First-principles data

In₄Sn₄Bi₃Sb [P-43m] by DFT-HSE06 → volume per atom 33.4 Å3/atom
CsRbSn₂O₃ [R-3m], under an applied pressure of 4.5 GPa by DFT-PBEsol → volume per atom 21.3 Å3/atom
HfMoPtS₆ [P3m1] by r2SCAN+rVV10 → volume per atom 19.7 Å3/atom
Sc2GeTe [P63/mmc], +1.2% uniaxial strain along [11-20] by DFT-r2SCAN → volume per atom 23.5 Å3/atom
In₃Ga₂P₄Sb [R3m], (0001) in-plane biaxial strain of -0.8% by PET-OMAD-S (machine-learned potential) → volume per atom 24.5 Å3/atom
Ir₄Cu₃ [R3] by DFT-PBEsol → volume per atom 13.1 Å3/atom
La₃YCo₄ [Imm2] by DFT-r2SCAN → volume per atom 22.6 Å3/atom
LaMg₂Zn₂ [C2/m] by MACE-MPA-0 (machine-learned potential) (remark: doubtful: it relaxed to a cell whose proportions differ from the given one's by over 8%) → volume per atom 23.9 Å3/atom
Sr₂ThS₄ [Cmmm] by SevenNet-l3i5 (machine-learned potential) → volume per atom 31.5 Å3/atom
Ga₃AlN₄ [P3m1], (0001) in-plane biaxial strain of -2.4% by PET-MAD-S 1.6 (machine-learned potential) → volume per atom 10.7 Å3/atom
Na₂Li₂Zn₂Se₃S [Cm] by DFT-r2SCAN → volume per atom 20.2 Å3/atom
OsB [I41md] by DFT-HSE06 → volume per atom 10.2 Å3/atom
SrH2S2 [P-3m1] by rev-vdW-DF2 → volume per atom 21.9 Å3/atom
BaY2O4 [Fd-3m] by DFT-PBEsol → volume per atom 17.2 Å3/atom
gamma-TaNO, (001) in-plane biaxial strain of -0.8% by CHGNet 0.3.0+D3(BJ) (machine-learned potential) → volume per atom 13.4 Å3/atom; vs expt.: unstrained TaNO (C2/m): volume = 13.51 Å³/atom (diffraction)
silicon diselenide (SiSe₂) [I-42d] by PBEsol+D3 (remark: doubtful: it relaxed to a cell whose proportions differ from the given one's by over 8%) → volume per atom 24.7 Å3/atom; vs expt.: SiSe2 (Ibam): volume = 28.28 Å³/atom (diffraction)